GFN1-xTB (tight binding) run on 3R-MoS2 in R3m (remark: doubtful: it relaxed to a cell whose proportions differ from the given one's by over 8%) finished: average volume per atom = 17.8 A^3/atom [experiment: volume 17.68 Å³/atom (diffraction)]
mBJ run on Li₇NaF₈ in No. 225 (remark: doubtful) finished: harmonic average of the effective mass of holes over crystal directions = 3.443 m0
DFT (PBEsol) run on Bi₂Cu in No. 140, Ag-for-Cu substitution, site fraction 1/8 finished: lattice parameter a = 7.120 angstrom, lattice parameter c = 5.611 angstrom, mean dopant–neighbour distance over the 10 closest atoms = 3.058 angstrom, lattice volume change on a per-atom basis = 1.432 %
HSE03 run on Pb₃S₂Se in No. 164, (101̄0) face, slab thickness = 7.3 Å finished: theoretical direct gap Eg,dir = 1.448 eV
DFT (PBE) run on MoRu in No. 166, (112̄0) face, slab thickness = 8.3 Å finished: near-Fermi-level density of states (DOS, window half-width ≈ 0.2 eV) = 1.072 states/eV per atom
r2SCAN meta-GGA run on VOBr, sheet finished: near-Fermi-level density of states (DOS, window half-width ≈ 0.4 eV) = 0.314 states/eV per atom, near-EF spin polarization = 100 %, largest on-site spin moment = 1.508 μ_B
r2SCAN+D3(BJ) run on Sn₄ZrHfS₈Se₄ in No. 8 finished: average volume per atom = 23.8 A^3/atom
DFT (PBE) run on L12-ordered PtFe₃, (111) face, slab thickness = 8.6 Å finished: near-Fermi-level density of states (DOS, window half-width ≈ 0.2 eV) = 1.209 states/eV per atom, near-EF spin polarization = -77.33 %, largest on-site spin moment = 2.832 μ_B
DFT (PBEsol) run on NiO in Fm-3m, (001) surface, 4.1 Å film (remark: not the ground state) finished: work function φ = 4.50 eV [experiment: NiO (NaCl type, Fm-3m): work function 5.55 eV]
PET-OMAD-S (machine-learned potential) run on Al₂GaIn₂As₅ in No. 160 finished: bulk elastic modulus = 60 GPa
HSE06@PBE run on SiSn in No. 166 finished: theoretical energy band gap = 0.94 eV
DFT-LDA run on NiCoSi₂ in No. 25, (110) face, slab thickness = 4.4 Å (remark: doubtful: it includes the strain energy of another functional's geometry) finished: surface energy γ = 1.66 J m⁻²
DFT (PBE) run on SnSi₄C₅ in No. 160, Ga-for-Sn substitution, site fraction 1/4 finished: theoretical largest gap near EF = 1.056 eV, theoretical energy separation between the highest filled and lowest empty states = 0.000 eV
DFT (PBEsol) run on ScBN₂ in No. 31 (remark: doubtful) finished: average ε∞ = 7.992
revPBE run on ZnCr2O4 in I41/amd, neutral O interstitial, 28-atom cell, from the pure elements (remark: doubtful: it includes the strain energy of another functional's geometry) finished: formation energy E_f = 2.96 eV
DFT (PBE) run on CuAu-I-type Ga₂SbAs, In-for-Ga substitution, site fraction 1/16 finished: theoretical energy separation between the highest filled and lowest empty states = 0.034 eV
DFT (PBE) run on rocksalt BaSe in No. 225, neutral H interstitial defect, supercell size: 32 atoms finished: total spin moment per cell = 1 μ_B, largest on-site spin moment = 0.181 μ_B
r2SCAN meta-GGA run on rutile GeO₂, neutral native O interstitial, 48-atom supercell, Ge-rich conditions finished: formation energy E_f = 6.87 eV
DFT (PBE) run on Zn₆S₄SeTe in No. 156, neutral Zn vacancy (site 3 of 6), 36-atom supercell, elemental reference states (remark: doubtful: it includes the strain energy of another functional's geometry) finished: formation energy E_f = 2.51 eV
r2SCAN meta-GGA run on HfSiO₄ in No. 65, (010) face, slab thickness = 13.0 Å finished: surface energy γ = 1.38 J m⁻²
DFT-LDA run on GeSb₂Se₄ in No. 160, 2D slab, 1-layer slab (remark: doubtful: the gap is so narrow that the bands may be crossed or inverted) finished: theoretical energy band gap = 0.09 eV
DFT (PBE) run on VGaS₄ in No. 63, (110) face, slab thickness = 5.6 Å finished: electron affinity = 3.73 eV
DFT (PBEsol) run on MgK₂H₂F₂ in No. 139 finished: bulk elastic modulus = 34 GPa
DFT (PBE) run on ZrHf₃S₈ in No. 164, neutral H interstitial defect, supercell size: 36 atoms (remark: doubtful) finished: total spin moment per cell = 0.000 μ_B, largest on-site spin moment = 0.000 μ_B